At the r²SCAN level, Ca1 Ga2 O7 P2 (R32, No. 155) shows a volume of 14.7 Å³ per atom.
At the PET-MAD-S 1.6 (machine-learned potential) level, Cd7 S4 Te3 (Imm2, No. 44) shows a volume of 29.2 Å³ per atom.
According to vdW-DF3-opt1, Ge2 N8 Pb1 Si3 (R-3m, No. 166) has a volume of 10.0 Å³ per atom.
At the r²SCAN level, cubic K2LiAlH6 (pressure: 4.5 GPa) shows a volume of 10.5 Å³ per atom.
According to MS0, BaZrAs2O8 (P-3) has a volume of 16.0 Å³ per atom.
At the WC level, K2 Na1 P1 (F-43m, No. 216) shows a volume of 26.6 Å³ per atom.
According to LDA, Bi1 In4 (P-3m1, No. 164) has a volume of 26.3 Å³ per atom.
At the GFN1-xTB (tight binding) level, 2H-SiGe (pressure: 1.5 GPa) shows a volume of 22.7 Å³ per atom.
According to SCAN+rVV10, Bi1 Ga2 In1 P2 (Cm, No. 8) has a volume of 25.0 Å³ per atom.
At the r²SCAN level, Au1 Ni1 (Pm-3m, No. 221) shows a volume of 13.9 Å³ per atom.
At the LDA level, InGaSb2 (P3m1) shows a volume of 30.8 Å³ per atom.
According to r²SCAN, Hg3 Te7 Zn4 (I-4m2, No. 119) has a volume of 31.4 Å³ per atom.
At the HISS level, C1 Ge5 Si2 (P3m1, No. 156) (ε_[11-20] = -0.75%, uniaxial) shows a volume of 18.8 Å³ per atom.
Experimentally, Bi1 O4 Ta1 (Pnna) has a volume of 13.72 Å³/atom (diffraction). At the HSE06 level, Bi1 O4 Ta1 (C2, No. 5) shows a volume of 15.4 Å³ per atom.
Experiment gives As1 Be1 Na1 (P63/mmc) a volume of 18.85 Å³/atom (diffraction). At the PBEsol level, As1 Be1 Na1 (P-6m2, No. 187) shows a volume of 18.9 Å³ per atom.
At the LDA level, Mo1 V2 W1 (Fm-3m, No. 225) (pressure: 6 GPa) shows a volume of 13.4 Å³ per atom.